How well do first-principles methods describe K2PbNi(NO2)6 (Fm-3)?

### Volume
| source | value | notes |
|---|---|---|
| r2SCAN+U | 13.4 Å³/atom | calculated |
| expt. | 13.45 Å³/atom | diffraction |

### Lattice constant a
| source | value | notes |
|---|---|---|
| r2SCAN meta-GGA | 10.53 Å | calculated |
| HSE06 hybrid DFT | 10.68 Å | calculated |
| expt. | 10.57 Å | J2_1 or related cubic structure |
| expt. | 10.58 Å | cubic |
| expt. | 10.55 Å | - |
| expt. | 10.578 Å | cubic, single crystal, X-ray diffraction |